First-principles data

Crystal & Symmetry & System & lab value & Theory & Remark & Result \\
\hline
KLiO & Cmce & - & - & evGW0@r2SCAN & - & calculated E$_{g}$ 5.1 eV \\
LiCaAs & I4/mmm & - & - & PBEsol & - & minimum optical phonon frequency ω$_{min}$ at the Γ point (imaginary modes negative) 83.93 cm-1 \\
TlLi$_{2}$Sb & Fm$\bar{3}$m & - & - & MACE-MPA-0 (machine-learned potential) & - & formation energy -0.4 eV/atom \\
GaMg$_{2}$AgS$_{4}$ & I$\bar{4}$2m & at the lattice parameters of AgCd$_{2}$GaS$_{4}$ & - & r2SCAN & - & average nearest-neighbor distance 2.399 angstrom; mean bond length between the Mg site and its 4 nearest neighbours 2.497 angstrom \\
BaLa2Pt & R3m & on the lattice of BaLa2Co & - & LAK & - & average DOS within approximately ±0.2 eV of the Fermi level 1.159 states/eV per atom; average v$_{F}$ 1.910 10⁵ m/s \\
La$_{3}$O$_{4}$At & P4/mmm & - & - & r2SCAN & - & electron effective mass 1.42 m0 \\
ordered Cd$_{0.2}$Zn$_{0.8}$Te & R3m & - & - & r2SCAN & - & minimum optical phonon frequency ω$_{min}$ at the Γ point (imaginary modes negative) 26.23 cm-1 \\
RhAgS$_{2}$ & R$\bar{3}$m & - & - & PBEsol & - & formation energy -0.4 eV/atom \\
SnPbBaO$_{4}$ & Cmcm & - & - & r2SCAN & - & mean atomic volume 16 Å3/atom \\
PdKO$_{6}$Br & P312 & - & - & PBEsol & - & static dielectric constant κ 9 \\
AlCuSeS & Pm & - & - & optB88-vdW & - & electron effective mass 0.69 m0 \\
SrLaRu2Ge2 & P4mm & - & - & r2SCAN & - & calculated E$_{g}$ 0.0 eV \\
Mo$_{2}$HfN & Cmmm & at the lattice parameters of HfTi$_{2}$N & - & r2SCAN & - & calculated E$_{g}$ 0.0 eV \\
Ge$_{3}$Te & P4/mmm & - & - & MS0 & - & mean atomic volume 22 Å3/atom \\
BaCaPdO4 & P2/m & - & - & PBEsol & - & shear modulus (VRH average) 44.30 GPa; Hill-averaged Young's modulus 115.1 GPa; Γ-point frequency of the computational cell's topmost phonon branch 500.9 cm-1; energy relative to the composition-weighted average of Ba$_{2}$PdO$_{4}$ and Ca$_{2}$PdO$_{4}$ in their Cmmm forms -4.682 meV/atom; ν$_{H}$ 0.299; longitudinal wave speed c$_{L}$ in a polycrystal 5.530 km/s \\
LiSi$_{2}$P$_{3}$ & Imm2 & - & - & PBEsol & - & shear modulus (VRH average) 32.02 GPa; Hill-averaged Young's modulus 82.90 GPa; ν$_{H}$ 0.295; longitudinal wave speed c$_{L}$ in a polycrystal 6.916 km/s; transverse sound velocity v$_{t}$ of the polycrystalline aggregate 3.732 km/s; Debye characteristic temperature from elastic data 466.6 K \\
RhSn2 & Fm-3m & +1% biaxial strain in the (001) plane & unstrained RhSn2 (I4/mcm): volume 19.37 Å³/atom (diffraction) & HISS & - & mean atomic volume 21 Å3/atom \\
In$_{4}$Ca$_{2}$SO$_{7}$ & R3m & - & - & r2SCAN & - & unit-cell edge length a 6.687 angstrom; cell parameter along the c axis 16.33 angstrom; D$_{calc}$ 5.384 g/cm³; average nearest-neighbor distance 2.228 angstrom \\
WOF$_{4}$ & I4 & - & - & vdW-DF2 & - & minimum optical phonon frequency ω$_{min}$ at the Γ point (imaginary modes negative) 100.1 cm-1 \\
InCu$_{2}$TlCl$_{6}$ & R$\bar{3}$ & under 1 GPa pressure & - & GW (G0W0 from HSE06) & - & calculated lowest direct bandgap 3.637 eV \\
chalcopyrite InAgS$_{2}$ & - & - & - & HSE06 & without LO-TO splitting & maximum zone-center phonon frequency (no LO-TO splitting) 331 cm-1 \\
Bi$_{2}$O$_{2}$Te & I4/mmm & under biaxial strain of -0.8% in the (001) plane & - & LDA & - & calculated E$_{g}$ 0.0 eV \\
ordered K$_{0.5}$Na$_{0.5}$PbBr$_{3}$ & R3 & +1.6% axial strain in the [1$\bar{1}$00] direction & - & r2SCAN & - & mean lateral strain ε$_{lat}$ -0.646 % \\
B3 BeTe & - & - & refractive index 2.65 (at 589 nm) & HSE06+BSE & - & refractive index at 589 nm including excitonic effects 2.986 \\